Simulation summary

Task: estimate the DFT-r2SCAN result for hexagonal ReB2 (P63/mmc).
Answer: lowest zone-center optical phonon frequency (negative if imaginary) 153.1 1/cm

Task: estimate the PBEsol+D3(BJ) result for AuIn2 (Fm-3m, cubic) ((001) in-plane biaxial strain of -2%).
Answer: volume 21.9 Å³ per atom
As measured, unstrained AuIn2 (Fm-3m) has a volume of 22.91 Å³/atom (diffraction).

Task: estimate the DFT-PBEsol result for MgGeN2 (magnesium germanium nitride) (P3m1, trigonal).
Answer: shear modulus (VRH average) 71.62 GPa, VRH Young's modulus 183.2 GPa, stiffness matrix element C11 251.3 GPa, stiffness matrix element C12 96.91 GPa and stiffness matrix element C13 67.07 GPa

Task: estimate the DFT-r2SCAN result for face-centered cubic aluminum (under 9 GPa).
Answer: electronic DOS in a window of about ±0.2 eV centered on the Fermi energy 0.323 states/eV per atom, average Fermi velocity 15.57 10⁵ m/s, isotropically averaged Drude plasma energy 12.42 eV and direction-averaged resistivity scaling figure of merit (ρ_0λ) 5.448 10⁻¹⁶ Ω m²
Measurements on Al (Fm-3m) at ambient pressure find a plasma energy of 12.3 eV (Drude fit to optical data) and a product of resistivity and mean free path of 7.6 10⁻¹⁶ Ω m² (single crystal, by Fuchs' model, residual resistivity against thickness).